DFT results

We ran DFT-PBEsol on the (11-20) surface of PtCoOSe [R3m] (7.7 Å film) and found that its average nearest-neighbour interatomic distance is 2.008 Å, its extent of the slab's atomic coordinates along the surface normal is 6.724 Å and its shortest interatomic contact is 1.823 Å. When Zr_Ti in L12 TiZn3 [Pm-3m] (with 25% zirconium) is calculated with DFT (r2SCAN), the density of states within about 0.4 eV of the Fermi energy is 0.651 states/eV per atom. We ran MACE-MPA-0+D3(BJ) (machine-learned potential) on neutral v_O (site 3 of 3) in orthorhombic MgZn2O3 [Cmc21] (vs. pure elements, 24 atoms/cell) and found that its energy of formation is 5.44 eV. When neutral Te_Al (site 1 of 2) in defect chalcopyrite CdAl2Te4 (calculated in a cell of 35 atoms) is calculated with DFT-PBE, the average nearest-neighbor outward relaxation at the defect site is 0.374 Å and the displacement d_max of the most displaced host atom is 0.434 Å. We ran DFT (r2SCAN) on the (100) facet of tetragonal Cd2SeTe [P4/nmm] (t_film = 4.2 Å) and found that its electron affinity (EA) is 3.99 eV. When the (110) facet of zinc-blende scandium nitride (t_film = 6.8 Å) is calculated with DFT-PBEsol, the electron affinity (EA) is 2.06 eV. We ran PET-OMat-S (machine-learned potential) on monoclinic SnCSi4 [Cm] and found that its G_Hill is 40.33 GPa, its aggregate Young's modulus Y (VRH) is 102.2 GPa, its highest Γ-point phonon frequency of the simulation cell is 639.4 1/cm, its Poisson's ratio (Hill) is 0.268, its Vickers hardness (empirical model) is 6.090 GPa and its speed of sound (longitudinal, polycrystalline) is 6.112 km/s. When orthorhombic SrCaTiSnO6 [Pmmm] is calculated with DFT (r2SCAN) (remark: doubtful), the hole effective mass (harmonic mean over directions) is 1.143 m_0. We ran DFT (r2SCAN) on the (11-20) facet of trigonal SrMn2P2 [P-3m1] (t_film = 7.5 Å) and found that its density of states within about 0.2 eV of the Fermi energy is 0.576 states/eV per atom, its spin polarization near the Fermi level is 7.39 % and its largest local spin magnetic moment μ_spin is 3.343 μB. We ran DFT-PBE on the (11-20) facet of hexagonal TaNbC2 [P-6m2] (t_film = 7.6 Å) and found that its average nearest-neighbour interatomic distance is 2.143 Å, its extent of the slab's atomic coordinates along the surface normal is 5.985 Å and its shortest interatomic contact is 2.035 Å. We ran rev-vdW-DF2 on the (111) surface of Ag [Fm-3m] (4.7 Å film) and found that its E_vac − E_F is 4.67 eV. When it is measured, the work function is 4.6 eV (fcc, (111) face, 300 K, UPS secondary electron cutoff). When rutile ZnF2 [P42/mnm] is calculated with DFT-PBE, the cell volume per atom is 12.2 A^3/atom. Measurements on it find a volume of 11.56 Å³/atom (293 K, diffraction). We ran DFT-PBEsol on the (101) facet of γ-titanium aluminide (t_film = 11.5 Å) and found that its E_surf is 1.89 J/m². When the (10-10) surface of hexagonal Li3P [P63/mmc] (10.9 Å film) is calculated with hybrid DFT (HSE06), the E_vac − E_VBM is 4.10 eV. When the (100) facet of orthorhombic SrFe2O3 [Cmmm] (t_film = 3.8 Å) is calculated with DFT-PBEsol (remark: doubtful), the density of states within about 0.2 eV of the Fermi energy is 0.615 states/eV per atom and the spin polarization near the Fermi level is -93.60 %. We ran DFT (LDA) on the (001) facet of monoclinic GeSiO4 [P21] (t_film = 21.4 Å) and found that its E_vac − E_VBM is 8.35 eV. We ran DFT-PBEsol on neutral v_Mg (site 2 of 4) in monoclinic Mg6O5S [P2/m] (vs. pure elements, 24 atoms/cell) and found that its energy of formation is 5.82 eV. When the (100) surface of HfO2 [Pca21] (7.8 Å film) is calculated with AM05 (remark: doubtful: it includes the strain energy of another functional's geometry), the E_surf is 1.45 J/m². We ran DFT-PBE on the (010) facet of orthorhombic HfZrTiN3 [Imm2] (t_film = 6.7 Å) (remark: doubtful: it includes the strain energy of another functional's geometry) and found that its E_surf is 1.33 J/m². We ran DFT (r2SCAN) on hexagonal HfNi2Sb [P63/mmc] and found that its density of states within about 0.4 eV of the Fermi energy is 0.568 states/eV per atom. We ran DFT (r2SCAN) on the (100) facet of monoclinic PtCu5 [C2/m] (t_film = 12.9 Å) and found that its E_surf is 1.54 J/m². We ran DFT-PBEsol on the (010) facet of h-TiAl2 (t_film = 12.1 Å) and found that its average nearest-neighbour interatomic distance is 2.710 Å, its extent of the slab's atomic coordinates along the surface normal is 10.27 Å and its shortest interatomic contact is 2.665 Å. When Te substituting for I in Cs3RbBr2I2 [R-3m] (1 in 8) is calculated with DFT-PBEsol, the length of lattice vector a is 5.136 Å, the unit cell dimension c is 51.58 Å, the mean dopant–neighbour distance over the 6 closest atoms is 3.811 Å and the change in cell volume per atom is 0.039 %. We ran rev-vdW-DF2 on the (100) facet of orthorhombic In2AsSb [Pmn21] (t_film = 4.5 Å) (remark: doubtful: it includes the strain energy of another functional's geometry) and found that its E_surf is 0.44 J/m².